First-principles data

Co2PtGa3 (P4/mmm)
functional: r²SCAN
lattice constant a: 2.776 Å
lattice parameter c: 9.817 Å
density: 11.46 g/cm^3
average nearest-neighbor distance: 2.517 Å
average bond length from Ga to its 13 closest atoms: 2.661 Å

bcc gold
functional: r²SCAN
lattice constant a: 3.277 Å
density: 18.59 g/cm^3
average nearest-neighbor distance: 2.838 Å
average bond length from Au to its 8 closest atoms: 2.838 Å
experimental value: Au (fcc, Fm-3m): density = 19.28 g/cm³

Cs2AuCuSe2 (C2/m)
functional: HSE
lattice constant a: 15.76 Å
cell length b: 5.501 Å
lattice parameter c: 5.467 Å
density: 4.797 g/cm^3
average nearest-neighbor distance: 2.774 Å
cell angle beta (conventional cell): 90.82 °

Fe2CoGe (F-43m)
functional: r²SCAN
lattice constant a: 5.693 Å
density: 8.756 g/cm^3
average nearest-neighbor distance: 2.465 Å
average bond length from Ge to its 8 closest atoms: 2.465 Å
experimental value: a = 5.76 Å (polycrystal, 295 K, X-ray diffraction)